DFT results

- lithium hexafluoromanganate(IV) [P3̄1c]: PBEsol+U maximum local spin moment 2.857 μB
- CaEuAl8 [Cmmm]: DFT (PBEsol) maximum local spin moment 7.026 μB
- FeGeSi3 [Pnma]: DFT (PBE) maximum local spin moment 0.330 μB
- Ba₂TiRuO₆ [Fm3̄m]: HSE06 hybrid DFT maximum local spin moment 1.197 μB
- CsTiCl3 [P63/mmc]: RPBE (remark: doubtful) maximum local spin moment 0.819 μB
- half-Heusler TbNiSb [F-43m]: DFT (PBE) maximum local spin moment 5.921 μB
- Na₂Mn₃O₇ [P1̄]: PBE+U maximum local spin moment 3.150 μB
- Ge2MoCrTe6, sheet, +1% uniaxial strain in its plane, at right angles to a shortest lattice vector: rVV10 maximum local spin moment 3.148 μB
- Sr₂Zn₂MnF₁₂ [P1̄]: PBE+U maximum local spin moment 2.970 μB
- Sb₂Sr₂CaFe₂O₈ [I4/mmm]: optB88-vdW maximum local spin moment 2.321 μB
- LiMnO2 [Pmmn], +1.5% biaxial strain in the (010) plane, other dimensions held: DFT (PBEsol) maximum local spin moment 3.404 μB, strain energy 3.776 meV per atom, average in-plane normal stress (+ tensile, − compressive) 4.904 GPa [observed: unstrained LiMnO2 (Pmmn): ordered moment = 3.69 μB (for Mn, 11 K, neutron powder diffraction)]
- CaFeOS [Cmc2₁], under biaxial strain of -1.5% in the (001) plane: DFT (PBE) maximum local spin moment 2.985 μB, strain energy 2.828 meV per atom, average in-plane normal stress (+ tensile, − compressive) -1.726 GPa